{"compound": "InGaZnO4", "space_group": "R3m", "system": "(11-20) surface, 8.3 Å film", "method": "r2SCAN meta-GGA", "theoretical band-gap energy [eV]": 1.85, "expt.": "bulk InGaZnO4 (R-3m): band gap = 3.27 eV (powder, optical gap)"}
{"compound": "Rh4CoNi4", "space_group": "I4/mmm", "system": "(100) surface, 7.6 Å film", "method": "PET-OMat-S (machine-learned potential)", "surface energy per unit area [J m-2]": 2.24}
{"compound": "La2MoO5", "space_group": "No. 87", "system": "niobium substituting for molybdenum (NbMo), substitution level 1/4", "method": "r²SCAN+rVV10", "remark": "doubtful: the run may have ended in a false, metastable or unconverged electronic or spin state", "M_tot per cell [Bohr magnetons]": 3, "largest atomic spin magnetic moment [Bohr magnetons]": 0.383}
{"compound": "ordered Ga0.2Al0.8N", "space_group": "No. 87", "method": "HSE06 hybrid DFT", "formation energy per atom [eV/atom]": -1.09}
{"compound": "MnWN2", "space_group": "P63/mmc", "system": "Cr substituting for W, 1 in 8", "method": "r2SCAN meta-GGA", "remark": "doubtful: it includes the strain energy of another functional's geometry", "energy of substitution [eV]": 0.14}
{"compound": "Y2I3", "space_group": "C2/m", "system": "La substituting for Y (9-fold site), 1 in 12", "method": "r²SCAN+D3(BJ)", "unit-cell parameter a [Å]": 18.65, "unit-cell parameter b [Å]": 4.099, "length of lattice vector c [Å]": 10.94, "⟨d⟩ from the doped site to its 9 NNs [Å]": 3.541, "relative variation of the volume per atom [%]": 0.711}
{"compound": "TiNb3Ga2", "space_group": "Cmmm", "system": "(010) surface, 13.0 Å film", "method": "r2SCAN meta-GGA", "density of states N(E) averaged over approximately E_F ± 0.2 eV [states/eV per atom]": 0.928}
{"compound": "Mg3HgZn2S6", "space_group": "No. 8", "system": "indium substituting for magnesium (InMg) (site 2 of 3), substitution level 1/9", "method": "DFT (PBEsol)", "energy of substitution [eV]": 2.80}
{"compound": "pyrite-type lead dioxide", "system": "magnesium substituting for lead (MgPb), dopant: Mg, 25%", "method": "r2SCAN meta-GGA", "unit-cell parameter a [Å]": 5.284, "⟨d⟩ from the doped site to its 6 NNs [Å]": 2.122, "relative variation of the volume per atom [%]": -4.562}
{"compound": "Ga2NAs", "space_group": "No. 160", "system": "(11-20) facet, film 3.6 angstroms in thickness", "method": "r2SCAN meta-GGA", "electron affinity (EA) [eV]": 3.30}
{"compound": "Al5InP2As3Sb", "space_group": "No. 25", "method": "r2SCAN meta-GGA", "crystal density [g cm⁻³]": 3.817, "mean nearest-neighbour (NN) spacing [Å]": 2.443, "unit-cell parameter a [Å]": 4.067, "unit-cell parameter b [Å]": 12.24, "length of lattice vector c [Å]": 5.752, "avg. distance from In to its 4 NNs [Å]": 2.587}
{"compound": "Mg4In3", "space_group": "No. 176", "system": "lead substituting for magnesium (PbMg) (next to 9 In and 3 Mg), substitution level 1/16", "method": "rev-vdW-DF2", "density of states N(E) averaged over approximately E_F ± 0.4 eV [states/eV per atom]": 0.428}
{"compound": "zinc-blende ZnSe", "space_group": "No. 216", "system": "manganese substituting for zinc (MnZn), substitution level 1/16", "method": "DD-RSH-CAM", "theoretical largest gap near E_F [eV]": 2.883, "theoretical energy gap between occupied and unoccupied states [eV]": 2.883, "M_tot per cell [Bohr magnetons]": 5, "largest atomic spin magnetic moment [Bohr magnetons]": 4.629, "expt.": "undoped ZnSe (F-43m): band gap = 2.6 eV (0 K)"}
{"compound": "Ba3Ta2O7", "space_group": "I4/mmm", "system": "Nb substituting for Ta, 1 in 4", "method": "r2SCAN meta-GGA", "density of states N(E) averaged over approximately E_F ± 0.4 eV [states/eV per atom]": 0.253}
{"compound": "fcc copper", "system": "substitutional vanadium atom, dopant: V, 3.7%", "method": "DFT-LDA", "density of states N(E) averaged over approximately E_F ± 0.4 eV [states/eV per atom]": 0.440, "spin polarization near the Fermi level [%]": 17.35, "M_tot per cell [Bohr magnetons]": 2.135, "largest atomic spin magnetic moment [Bohr magnetons]": 1.514}
{"compound": "BaLa5Sb6", "space_group": "No. 12", "system": "zirconium substituting for lanthanum (ZrLa) (site 3 of 3), substitution level 1/15", "method": "DFT (PBEsol)", "energy of substitution [eV]": 1.02}
{"compound": "Ta6Ni7", "space_group": "No. 166", "system": "(10-11) facet, film 4.1 angstroms in thickness", "method": "HSE06 hybrid DFT", "theoretical band-gap energy [eV]": 0.00}
{"compound": "Mg4Pt2GaSi", "space_group": "P-6m2", "system": "neutral Pt vacancy (next to 3 Ga), 32-atom cell, from the pure elements", "method": "HSE06 hybrid DFT", "remark": "doubtful: it includes the strain energy of another functional's geometry", "energy of formation [eV]": 4.37}
{"compound": "D022 HfGa3", "space_group": "I4/mmm", "method": "DFT (PBEsol)", "density of states N(E) averaged over approximately E_F ± 0.4 eV [states/eV per atom]": 0.276}
{"compound": "titanium (Ti)", "space_group": "No. 191", "system": "substitutional zirconium atom (ZrTi) (14-fold site), substitution level 1/36", "method": "r2SCAN meta-GGA", "energy of substitution [eV]": 0.29}
{"compound": "AuAg2", "space_group": "No. 141", "system": "neutral missing silver atom (VAg) (next to 8 Ag and 4 Au), Ag-rich environment, 24 atoms per supercell", "method": "r²SCAN+SOC", "remark": "doubtful: it includes the strain energy of another functional's geometry", "energy of formation [eV]": 0.84}
{"compound": "ScAg2Zn", "space_group": "No. 99", "method": "r2SCAN meta-GGA", "theoretical band-gap energy [eV]": 0.00}
{"compound": "GeBi4Te7", "space_group": "No. 164", "method": "vdW-DF3-opt2", "theoretical largest gap near E_F [eV]": 0.552, "theoretical energy gap between occupied and unoccupied states [eV]": 0.552, "expt.": "band gap = 0.22 eV (0 K)"}
{"compound": "Sc4WRu5", "space_group": "No. 123", "system": "(101) facet, film 12.3 angstroms in thickness", "method": "r2SCAN meta-GGA", "surface energy per unit area [J m-2]": 2.44}
{"compound": "MnFeSi2", "space_group": "No. 123", "system": "zinc substituting for iron (ZnFe), substitution level 1/8", "method": "r2SCAN meta-GGA", "unit-cell parameter a [Å]": 3.894, "length of lattice vector c [Å]": 2.777, "⟨d⟩ from the doped site to its 8 NNs [Å]": 2.519, "relative variation of the volume per atom [%]": 1.909}
{"compound": "Ta4Ru3Al", "space_group": "No. 123", "method": "HSE06 hybrid DFT", "remark": "doubtful: it includes the strain energy of another functional's geometry", "formation energy per atom [eV/atom]": -0.39}
{"compound": "CuAsO2", "system": "neutral O vacancy in a sheet, 32-atom cell, from the pure elements", "method": "MACE-MPA-0+D3(BJ) (machine-learned potential)", "energy of formation [eV]": 3.22}
{"compound": "ordered Sc0.625In0.375N", "space_group": "No. 160", "method": "HSE06 hybrid DFT", "theoretical largest gap near E_F [eV]": 1.815, "theoretical energy gap between occupied and unoccupied states [eV]": 1.815}
{"compound": "Cu2FeGeSe4", "space_group": "No. 42", "system": "bismuth substituting for germanium (BiGe), substitution level 1/4", "method": "DFT (PBEsol)", "energy of substitution [eV]": 0.54}
{"compound": "Hf2Au3Cu", "system": "film, in (110) orientation,, thickness ≈ 7 Å", "method": "BEEF-vdW", "density of states N(E) averaged over approximately E_F ± 0.2 eV [states/eV per atom]": 0.544}
{"compound": "Rh4PtGa5", "space_group": "No. 123", "system": "(110) facet, film 6.2 angstroms in thickness", "method": "GAM", "theoretical band-gap energy [eV]": 0.00}
{"compound": "RuSbP", "space_group": "Pmn21", "system": "(100) surface, 12.1 Å film", "method": "DFT (PBEsol)", "mean nearest-neighbour (NN) spacing [Å]": 2.392, "vertical distance between the film's topmost and bottommost nuclei [Å]": 10.85, "shortest nearest-neighbor distance [Å]": 2.237}